DFT results

[r²SCAN] La2 N4 Sr1 Th1 (Fmm2): mean atomic volume = 18 Å^3/atom
[r²SCAN] In1 Rh2 Ta1 (Pmmm): mean atomic volume = 16 Å^3/atom
[r²SCAN] RbLaCdO3 (P21/m): mean atomic volume = 20 Å^3/atom
[r²SCAN] Ag3 Al2 Sr1 (Pnma): mean atomic volume = 22 Å^3/atom
[r2SCAN+rVV10] Cs2SbHCl6 (Cm): mean atomic volume = 29 Å^3/atom
[r²SCAN] NbCo4Ag (F-43m): mean atomic volume = 13 Å^3/atom
[r²SCAN] La4AcN5 (Immm): mean atomic volume = 19 Å^3/atom
[r²SCAN] Ga2 Ni4 Sc1 Zr1 (P-6m2): mean atomic volume = 14 Å^3/atom
[r²SCAN] Al1 Ge1 Y1 (I4/mmm): mean atomic volume = 20 Å^3/atom [measured: Al1 Ge1 Y1 (Cmcm): volume = 20.31 Å³/atom (diffraction)]
[r²SCAN] ScRh2B3 (Cmcm): mean atomic volume = 11 Å^3/atom
[r2SCAN+rVV10] C7H8O2S2 (P21/c): mean atomic volume = 10 Å^3/atom
[r2SCAN+U+rVV10] CuBr2·4H2O (P21/c): mean atomic volume = 11 Å^3/atom